First-principles data

CoO (cobalt(II) oxide) [Cmc21, orthorhombic] was studied in r2SCAN (remark: doubtful: it relaxed to a cell whose proportions differ from the given one's by over 8%), where its net moment equals 0.0 μB per atom.
NiGeO3 [R3c, rhombohedral] (in the unit cell of NiSnO3) was studied in PBEsol, where its net moment equals 0.4 μB per atom.
Within AM05, Sr2MnO3 [Immm] (+1% uniaxial strain along [010]) is found to have a net moment of 0.6 μB per atom.
Within PBEsol+SOC, PrMn2Ge2 [I4/mmm, tetragonal] (remark: doubtful: the run may have ended in a false, metastable or unconverged electronic or spin state) is found to have a net moment of 1.1 μB per atom. Experimentally, PrMn2Ge2 (I4/mmm) has a saturation moment per atom of 1.18 μB (single crystal, 0 K, magnetization).
Pb2Fe2OS2F2 [I4/mmm] (at 6 GPa) was studied in HSE06, where its net moment equals 0.9 μB per atom.
ZnFeP2O7 [P1] was studied in r2SCANh, where its net moment equals 0.4 μB per atom.
PbMoF6 [R-3m, rhombohedral] (in the unit cell of BaMoF6) was studied in r2SCAN, where its net moment equals 0.2 μB per atom.
antiperovskite Mn3PtN was studied in r2SCAN (remark: not the ground state), where its net moment equals 2.2 μB per atom.
Within r2SCAN, TaCo2Al2 [Fmmm, orthorhombic] is found to have a net moment of 0.6 μB per atom.
TiCo2In [Fm-3m, cubic] was studied in WC, where its net moment equals 0.3 μB per atom.
Fe3Ga [Immm, orthorhombic] (ε_[010] = -1%, uniaxial) was studied in TM, where its net moment equals 1.8 μB per atom.
CoNi2Cu [P4/mmm, tetragonal] was studied in r2SCAN, where its net moment equals 0.8 μB per atom.
Within r2SCAN, cubic perovskite strontium ferrate(IV) ((110) in-plane biaxial strain of -1.5%) is found to have a net moment of 0.8 μB per atom. When unstrained SrFeO3 (Pm-3m) is measured, the saturation moment per atom is 0.7 μB (in a saturating field, 4 K, pulsed-field magnetization along [111]).
Within PBEsol+SOC, YMnRuSi2 [I-4m2, tetragonal] is found to have a net moment of 0.5 μB per atom.
LaCoSi2 [Cmcm, orthorhombic] was studied in rVV10, where its net moment equals 0.1 μB per atom.
CuGeF6 [P-1, triclinic] ((001) in-plane biaxial strain of -0.5%) was studied in MS-B86bl, where its net moment equals 0.1 μB per atom.
CuC4N2H4Cl2 [C2/m, monoclinic] was studied in vdW-DF, where its net moment equals 0.1 μB per atom.
TaIrCoAl [R3m, rhombohedral] was studied in AM05, where its net moment equals 0.0 μB per atom.
Fr2MnI5Cl [I4mm, tetragonal] was studied in MGGAC, where its net moment equals 0.3 μB per atom.
NiCu2Ag [P2/m, monoclinic] was studied in LDA, where its net moment equals 0.0 μB per atom.
Within r2SCAN, RuAg4 [R-3m, rhombohedral] is found to have a net moment of 0.3 μB per atom.
Within PBEsol, GdNbO4 (gadolinium niobate) [P2/c, monoclinic] is found to have a net moment of 1.2 μB per atom.
Within PBEsol, ZnLa2VO6 [R-3, rhombohedral] is found to have a net moment of 0.1 μB per atom.
Within LDA, Ba3Fe2PbO9 [P-3m1] (remark: not the ground state) is found to have a net moment of 0.5 μB per atom.
Within r2SCAN+SOC, Mn3Ir [Pm-3m] is found to have a net moment of 3.1 μB per atom.
Within rVV10, NiPSe3 [C2/m] (+2.4% biaxial strain in the (001) plane) (remark: not the ground state) is found to have a net moment of 0.3 μB per atom.
Ti5MoN6 [P-62m, hexagonal] was studied in optB88-vdW, where its net moment equals 0.2 μB per atom.
CaReF6 [R-3m, rhombohedral] (in the unit cell of SrReF6) was studied in r2SCAN+rVV10, where its net moment equals 0.4 μB per atom.
Within r2SCAN, Ti2CrMn2Fe [C2/m, monoclinic] (in the unit cell of Zr2CrMn2Fe) (remark: doubtful) is found to have a net moment of 1.3 μB per atom.
Within r2SCAN, Co2ZnSn [Fm-3m, cubic] ((110) in-plane biaxial strain of +1.6%) is found to have a net moment of 0.3 μB per atom.
Within mTASK, Ag2CoSn [P63/mmc, hexagonal] (remark: doubtful) is found to have a net moment of 0.4 μB per atom.
AgMn2InTe4 [I-42m, tetragonal] ((001) in-plane biaxial strain of -1.5%) was studied in DD-RSH-CAM, where its net moment equals 0.0 μB per atom.